compound & space group & case & functional & remark & result & measured \\
\hline
Sn3GeSi6 & R3m & - & DFT-PBEsol & without LO-TO splitting & highest Γ-point phonon frequency 454 cm^-1 & - \\
TaNb2P5 & Cmc21, no. 36 & - & PET-OMat-S (machine-learned potential) & - & minimum optical phonon frequency ω_min at the Γ point (imaginary modes negative) 23.02 cm^-1 & - \\
Al3PAsSb & P3m1 & - & DFT (LDA) & - & C13 38.39 GPa; C33 141.3 GPa; C44 32.97 GPa; VRH Poisson's ratio 0.273; empirical-model Hv 5.759 GPa; polycrystalline longitudinal sound velocity 5.790 km/s & - \\
AlBN2 & R3m, no. 160 & at 3 GPa & DFT-PBEsol & - & minimum optical phonon frequency ω_min at the Γ point (imaginary modes negative) 301.6 cm^-1; average electronic part of the relative permittivity 4.817; mean long-wavelength refractive index 2.195; birefringence n∥ − n⊥ relative to the optic axis -0.010 & - \\
Ga2AlBSb4 & P3m1, no. 156 & +2% biaxial strain in the (0001) plane, other dimensions held & MACE-MPA-0 (machine-learned potential) & - & energy relative to the unstrained structure 8.477 meV/atom; half-trace of the in-plane stress tensor (compression negative) 2.413 GPa & - \\
KYSSe & R3m, no. 160 & - & DFT-HSE06 & - & computed band gap 3.0 eV & - \\
RhAsTe & P213, no. 198 & - & r2SCAN+D3(BJ)-ATM & without LO-TO splitting & highest Γ-point phonon frequency 250 cm^-1 & - \\
η-AuSn4 & Ccce & +0.8% uniaxial strain along [001] & PET-OMat-S (machine-learned potential) & without LO-TO splitting & highest Γ-point phonon frequency 128 cm^-1 & - \\
GaAl3SbAs3 & R3m, no. 160 & - & HLE17 & - & average electron effective mass 0.10 mₑ & - \\
Pt5InGe & P4/mmm, no. 123 & - & DFT-HSE06 & - & density of electronic states g(E) within roughly 0.2 eV on either side of the Fermi level 0.340 states/eV per atom & - \\
Co2CuAl2 & Cm, no. 8 & - & HISS & doubtful & V/N 13 Å3/atom & - \\
MgAu3In2 & P-3m1 & on the lattice of MgRh3In2 & DFT-PBEsol & - & out-of-plane (c-axis) ρλ product 9.923 10⁻¹⁶ Ω m² & - \\
NaAgAl2S2Te2 & C2 & - & r2SCAN+D3(BJ)-ATM & - & V/N 26 Å3/atom & - \\
sodium thiophosphate & Pmn21, no. 31 & on the lattice of Ag3PS4 & HSEsol & - & computed direct band gap 3.593 eV & unstrained Na3PS4 (P-421c): band gap 4.05 eV (powder, UV-vis diffuse reflectance) \\
ErPtP & F-43m & - & PET-OMat-S (machine-learned potential) & - & minimum optical phonon frequency ω_min at the Γ point (imaginary modes negative) 121.6 cm^-1 & - \\
La2InSi & Amm2, no. 38 & - & DFT-PBEsol & - & ρ(300 K) 95 μΩ cm & - \\
HgZnCd2Te4 & Pmm2, no. 25 & - & DFT-HSE06 & - & highest zone-center phonon frequency of the computed cell 169.3 cm^-1; ΔE_mix vs. Pmm2 HgZn3Te4 and Pmm2 HgCd3Te4 4.804 meV/atom & - \\
SnMoS2Se2 & P-6m2 & - & RPA@r2SCAN & - & formation enthalpy -0.5 eV/atom & - \\
Ti2SiGeO8 & I-4m2, no. 119 & - & DFT-r2SCAN & - & V/N 10 Å3/atom & - \\
Pb4Se5S3 & Cm, no. 8 & - & DFT (LDA) & doubtful: it includes the strain energy of another functional's geometry & formation enthalpy 0.0 eV/atom & - \\
Na2RbPS4 & I-42m & - & DFT-r2SCAN & - & static dielectric constant κ 7 & - \\
NiAu4Cu2 & I4/mmm, no. 139 & - & SevenNet-0 (machine-learned potential) & - & formation enthalpy 0.0 eV/atom & - \\
BaAg2O2 & I41/amd, no. 141 & - & r2SCAN+rVV10 & - & formation enthalpy -1.3 eV/atom & - \\
LiZnSH & R-3m, no. 166 & - & optB88-vdW & - & average electron effective mass 0.61 mₑ & - \\
AuAgSn & P4/nmm, no. 129 & - & AM05 & - & V/N 20 Å3/atom & - \\
Au2AgSn3In2 & P-4m2, no. 115 & - & DFT-HSE06 & - & formation enthalpy 0.0 eV/atom & - \\
HfMnFe6Al4 & C2/m, no. 12 & - & DFT-PBEsol & - & mass density 7.856 g/cm^3; avg. NN distance rNN 2.462 Å; cell parameter a 8.157 Å; unit-cell parameter b 5.762 Å; unit cell dimension c 6.414 Å; β (conventional cell) 108.5 deg & - \\
Mg2SeTe & R-3m, no. 166 & - & DFT-PBEsol & - & average electron effective mass 0.24 mₑ & - \\
famatinite Cu3SbS4 & I-42m, no. 121 & - & HISS & doubtful & computed direct band gap 0.858 eV & band gap 0.74 eV (famatinite, 298 K) \\
PdNi2Ge4 & R-3m, no. 166 & +4.5% biaxial strain in the (0001) plane & DFT-PBEsol & - & density of electronic states g(E) within roughly 0.2 eV on either side of the Fermi level 0.374 states/eV per atom; energy relative to the unstrained structure 45.11 meV/atom; half-trace of the in-plane stress tensor (compression negative) 9.804 GPa & - \\
HgCd2SSe2 & P3m1, no. 156 & - & Stillinger-Weber (force field) & - & V/N 27 Å3/atom & - \\
ZnZrNi2 & P4/mmm & - & DFT-r2SCAN & - & V/N 14 Å3/atom & - \\